SrPbZrSnO6 (space group Pm) was studied in SevenNet-l3i5 (machine-learned potential), where its modulus of rigidity (Hill average) equals 60.61 GPa and its VRH-averaged elastic modulus E equals 156.7 GPa.

Ni1 Si1 (space group Fm-3m) was studied in MACE-MPA-0 (machine-learned potential), where its cell volume per atom equals 13.2 Å3/atom. Experiment gives Ni1 Si1 (Pnma) a volume of 12.15 Å³/atom (diffraction).